DFT results

[DFT-r2SCAN] Al3PAs2 in P3m1, trigonal, +2.4% (0001) biaxial strain: mean atomic volume = 22.9 Å³/atom
[DFT-HSE06] intermetallic BaPt3Ga2 in P6/mmm, hexagonal (remark: doubtful): electronic density of states near the Fermi level (within about 0.2 eV) = 0.300 states/eV per atom
[BLYP] Au3PS4 in P-43m, cubic: formation enthalpy = 0.10 eV atom⁻¹
[DFT-PBEsol] intermetallic LuCu4In in F-43m, cubic: ρ_calc = 10.25 g cm⁻³, mean nearest-neighbour distance = 2.640 Å, a = 7.064 Å, average distance from the Lu site to its 16 nearest neighbors = 2.961 Å [expt.: a = 7.148 Å (powder XRD)]
[DFT-HSE06] BaRuAs in P4/nmm, -1% biaxial strain in the (001) plane: lowest optical phonon frequency at Γ (imaginary shown as negative) = 63.10 cm⁻¹
[r2SCAN+D3(BJ)] zirconium telluride ZrTe2 in R-3m, rhombohedral: mean atomic volume = 32.0 Å³/atom
[DFT-PBEsol] intermetallic Ti4Cr in I4/m, tetragonal, -1.5% (001) biaxial strain (remark: without LO-TO splitting): highest Γ-point phonon frequency = 274 cm⁻¹
[r2SCAN+rVV10] Y2Co2SiGe in Imma, orthorhombic (remark: doubtful: the cells may be in different spin or electronic states, so their differences needn't come from the stated change): excess enthalpy over a mechanical mixture of P4/nmm YCoSi and P4/nmm YCoGe = 5.656 meV per atom